DFT results

Formula & Symmetry & Case & expt. & Theory & Result \\
\hline
Fe$_{13}$Rh$_6$Pd$_7$ intermetallic & #148 & - & - & DFT-PBE & largest spin moment on one atom 3.130 μB \\
Ca₂VOsO₆ & P2₁/c & - & - & DFT (r2SCAN) & largest spin moment on one atom 1.840 μB \\
manganese metagermanate ilmenite & - & - & ordered moment 4.6 μB (for Mn, at 4.2 K, by neutron diffraction, on a powder) & DFT-PBE & largest spin moment on one atom 4.796 μB \\
silver chromium diselenide & #166 & cell parameters taken from NaCrSe$_2$ & AgCrSe2 (R3m): ordered moment 2.53 μB (for Cr, at 1.5 K, by neutron diffraction, on a powder) & DFT-PBE & largest spin moment on one atom 2.869 μB \\
strontium titanium ruthenium oxide (Sr$_2$TiRuO$_6$) & #87 & - & - & hybrid DFT (HSE06) & largest spin moment on one atom 1.488 μB \\
NaCu2NiF7 & C2/c & - & - & PBE+U & largest spin moment on one atom 1.820 μB \\
potassium manganese oxide (K$_2$Mn$_2$O$_3$) & #14 & -2.25% (100) biaxial strain & - & DFT-PBE & largest spin moment on one atom 4.334 μB; energy relative to the unstrained cell 5.460 meV/atom; mean in-plane stress, positive in tension -2.264 GPa \\
Ti$_4$NiBi$_2$ intermetallic & #140 & - & - & DFT-PBE & largest spin moment on one atom 0.000 μB \\
scandium chromium vanadium oxide (ScCrV$_2$O$_8$) & #12 & - & - & PBE+U & largest spin moment on one atom 2.910 μB \\
Cd3MnAs2I2 & P3m1 & spins alternating (10-10) planes & - & DFT-PBEsol & largest spin moment on one atom 4.139 μB; energy relative to the ferromagnetic start -17.40 meV per Mn atom \\
CrBO3 & R-3c & - & - & hybrid DFT (HSE06) & largest spin moment on one atom 2.932 μB \\
yttrium cobalt arsenide (Y$_9$Co$_2$As$_4$) & #127 & - & - & DFT-PBE & largest spin moment on one atom 0.000 μB \\